Computed values

Within PBE+D3(BJ), InTe (space group R3m) is found to have a calculated VBM–CBM gap of 0.25 eV. In the lab, InTe (tetragonal TlSe-type, I4/mcm) shows a band gap of 0.4 eV (77 K, scanning tunnelling spectroscopy). Within HSE06@PBE, Y2O3 (space group P-3m1) (on the lattice of La2O3) is found to have a calculated VBM–CBM gap of 5.14 eV. In the lab, unstrained Y2O3 (Ia-3) shows a band gap of 5.6 eV (approximate).